Within PBE, ScH3 [Fm-3m] is found to have a volume of 6.7 Å³ per atom.
Within r2SCAN, Li₃Hg [I4/mmm, No. 139] is found to have a volume of 17.4 Å³ per atom. Measurements on Li3Hg (Fm-3m) find a volume of 17.65 Å³/atom (diffraction).
hafnon (HfSiO₄) was studied in PBE, where its volume equals 11.1 Å³ per atom. When it is measured, the volume is 10.73 Å³/atom (diffraction).
Ni6MnO8 [Cm] was studied in r²SCAN+U, where its volume equals 9.6 Å³ per atom. Experiment gives Ni6MnO8 (Fm-3m) a volume of 9.60 Å³/atom (diffraction).
Within r2SCAN, Pt8Si3 [Cmmm] is found to have a volume of 15.4 Å³ per atom.
LiBaFeTe3 [Cmcm] was studied in r2SCAN, where its volume equals 30.9 Å³ per atom.
Within r²SCAN+rVV10, Ba2AuSb [Fm-3m] is found to have a volume of 34.5 Å³ per atom.
Within r2SCAN, Ag₂RuNbO₆ [R3̄, No. 148] is found to have a volume of 13.1 Å³ per atom.
Within r2SCAN, CoMn₂FeO₆(OH)₂ [Pm, No. 6] is found to have a volume of 8.2 Å³ per atom.
Within r2SCAN, Zr₂Re₃Co [R3̄m, No. 166] is found to have a volume of 16.6 Å³ per atom.
LiSiBO4 [I-4] was studied in HSE06, where its volume equals 9.4 Å³ per atom. Measurements on it find a volume of 9.29 Å³/atom (diffraction).
Within r2SCAN, Li₃CuF₆ [P2₁/c, No. 14] is found to have a volume of 9.4 Å³ per atom.